Calculated properties

monoclinic Sr2PdPt (P21/m)
functional: DFT (r2SCAN)
computed VBM–CBM gap: 0.00 eV

C10H16BrN2S4Sb (P-1)
functional: hybrid DFT (HSE06)
computed VBM–CBM gap: 3.54 eV

rhombohedral AgNbBr6 (R-3)
functional: hybrid DFT (HSE06)
computed VBM–CBM gap: 1.84 eV

BaTa2V2O11 (R-3m)
functional: DFT (r2SCAN)
computed VBM–CBM gap: 3.07 eV
measured: band gap 2.36 eV (powder, UV-vis diffuse reflectance)